HfZrTiN₃ [Imm2], neutral N vacancy (V_N) (site 3 of 3), 30-atom cell
functional: SCAN
density of states within about 0.4 eV of the Fermi level: 0.375 states/eV per atom

SrSn₂Pb [P4/mmm]
functional: WC
remark: doubtful
density of states within about 0.4 eV of the Fermi level: 0.454 states/eV per atom

SnPt₂Se₆ [P3̄m1], Se-site Sb (Sb_Se) (site 2 of 3), 16.7% Sb
functional: DFT-LDA
remark: doubtful: it relaxed to a cell whose proportions differ from the given one's by over 8%
density of states within about 0.4 eV of the Fermi level: 0.389 states/eV per atom

Ba₂FeTaO₆ [P4/mmm], O-site N (N_O) (next to 1 Fe and 1 Ta), 16.7% N
functional: LAK
density of states within about 0.4 eV of the Fermi level: 0.093 states/eV per atom
spin polarisation near the Fermi level: 70.30 %
net spin moment of the cell: 4 μB
largest spin moment on one atom: 3.449 μB

ZrWAl₆ [C2/m], Al-site Sn (Sn_Al) (next to 8 Al, 2 W and 2 Zr), under +1% of biaxial strain in the (001) plane ({101} on the underlying tetragonal axes), 5.56% Sn
functional: DFT-LDA
density of states within about 0.4 eV of the Fermi level: 0.304 states/eV per atom

La₃Pd₃As₄ [I4̄3d], Pd-site Zn (Zn_Pd), 16.7% Zn
functional: DFT-LDA
density of states within about 0.4 eV of the Fermi level: 0.660 states/eV per atom

YHg [Pm3̄m], neutral O interstitial (Oᵢ), 32-atom cell
functional: DFT (r2SCAN)
density of states within about 0.4 eV of the Fermi level: 0.692 states/eV per atom

TbAl₄ [Imma]
functional: DFT (PBEsol)
remark: doubtful
density of states within about 0.4 eV of the Fermi level: 1.308 states/eV per atom
spin polarisation near the Fermi level: -77.60 %

Zr₂S₃Te [P3m1]
functional: DFT-LDA
remark: doubtful
density of states within about 0.4 eV of the Fermi level: 0.216 states/eV per atom

WTaSe₃Te [P3m1], W-site Ga (Ga_W), 1 in 4
functional: optB88-vdW
density of states within about 0.4 eV of the Fermi level: 0.549 states/eV per atom

CoBi₃ [Pnma], Bi-site In (In_Bi) (site 3 of 3), 4.17% In
functional: DFT (PBE)
density of states within about 0.4 eV of the Fermi level: 0.653 states/eV per atom

NbMoN2 [P63/mmc], Hf substituting for Nb, 1 in 8
functional: DFT (PBE)
density of states within about 0.4 eV of the Fermi level: 0.323 states/eV per atom

ZrAs₂ [Pnma], neutral Zr vacancy (V_Zr), 24-atom cell
functional: r2SCAN+rVV10
density of states within about 0.4 eV of the Fermi level: 0.302 states/eV per atom

Ge₂SiC [P3m1], neutral Ge vacancy (V_Ge) (next to 3 Ge and 1 Si), 32-atom cell
functional: GFN1-xTB (tight binding)
density of states within about 0.4 eV of the Fermi level: 0.173 states/eV per atom

Si₃C₂Ge [P2₁], neutral Ge vacancy (V_Ge), 24-atom cell
functional: DFT (PBE)
density of states within about 0.4 eV of the Fermi level: 0.155 states/eV per atom

TiMo₃S₈ [P6̄m2], Mo-site Nb (Nb_Mo) (site 2 of 2), 8.33% Nb
functional: GFN1-xTB (tight binding)
remark: doubtful: it relaxed to a cell whose proportions differ from the given one's by over 8%
density of states within about 0.4 eV of the Fermi level: 0.396 states/eV per atom

Ga₃PAsSb [P3m1]
functional: revPBE
density of states within about 0.4 eV of the Fermi level: 0.048 states/eV per atom

Sn₄SiGe₃ [P3m1], Si-site B (B_Si), under +3% of biaxial strain in the (0001) plane (on the ordered crystal's own axes), 1 in 4
functional: DFT (PBEsol)
density of states within about 0.4 eV of the Fermi level: 0.167 states/eV per atom

HfMn₃Fe₃Si₆ [P2]
functional: DFT-LDA
remark: not the ground state
density of states within about 0.4 eV of the Fermi level: 0.819 states/eV per atom
spin polarisation near the Fermi level: -12.72 %
largest spin moment on one atom: 1.369 μB

Ta₄Co₂N [Fd3̄m], Co-site Mn (Mn_Co), 1 in 8
functional: DFT (PBE)
density of states within about 0.4 eV of the Fermi level: 0.949 states/eV per atom
spin polarisation near the Fermi level: -7.90 %
net spin moment of the cell: 6.255 μB
largest spin moment on one atom: 0.777 μB

CaHfAs₂ [R3̄m], Hf-site W (W_Hf), under -0.5% of biaxial strain in the (0001) plane ({111} on the underlying cubic axes), 1 in 7
functional: DFT (PBEsol)
density of states within about 0.4 eV of the Fermi level: 0.299 states/eV per atom

LiMnAs [P4/nmm]
functional: DFT (r2SCAN)
density of states within about 0.4 eV of the Fermi level: 0.031 states/eV per atom
largest spin moment on one atom: 3.784 μB
observed: ordered moment = 3.72 μB (for Mn, at 1.6 K, by neutron diffraction, on a powder)

Ti₂InC MAX phase
functional: DFT (PBEsol)
density of states within about 0.4 eV of the Fermi level: 0.365 states/eV per atom

HfTiSiGe [P1], neutral Ti-on-Ge antisite (Ti_Ge) (next to 4 Hf, 2 Si and 3 Ti), 32-atom cell
functional: DFT (PBEsol)
density of states within about 0.4 eV of the Fermi level: 0.492 states/eV per atom

CSi₅ [C2/m]
functional: DFT (PBE)
density of states within about 0.4 eV of the Fermi level: 0.077 states/eV per atom

cuprostibite (Cu₂Sb), Sb-site Pb (Pb_Sb), 25% Pb
functional: DFT-LDA
density of states within about 0.4 eV of the Fermi level: 0.308 states/eV per atom

ZrTiSe₄ [P2/m]
functional: DFT-LDA
density of states within about 0.4 eV of the Fermi level: 0.275 states/eV per atom

Ta₃MoSe₈ [P1], neutral Ta vacancy (V_Ta) (site 3 of 3), 24-atom cell
functional: PBE+D3(BJ)
density of states within about 0.4 eV of the Fermi level: 0.497 states/eV per atom

Zr₂CSn MAX phase, C-site Cl (Cl_C), 1 in 8
functional: DFT (PBEsol)
density of states within about 0.4 eV of the Fermi level: 0.382 states/eV per atom

Li₃Ag [P6₃/mmc], Li-site Mg (Mg_Li), 1 in 18
functional: optB88-vdW
density of states within about 0.4 eV of the Fermi level: 0.328 states/eV per atom

Fe₂NiPt₅ [I4/mmm]
functional: DFT (PBEsol)
density of states within about 0.4 eV of the Fermi level: 1.019 states/eV per atom
spin polarisation near the Fermi level: -49.58 %
largest spin moment on one atom: 3.202 μB
energy of mixing from FeNi3 and FePt3 in the Pm-3m structure: -11.58 meV/atom

IrNiSi4 [C2/m]
functional: DFT (PBE)
density of states within about 0.4 eV of the Fermi level: 0.235 states/eV per atom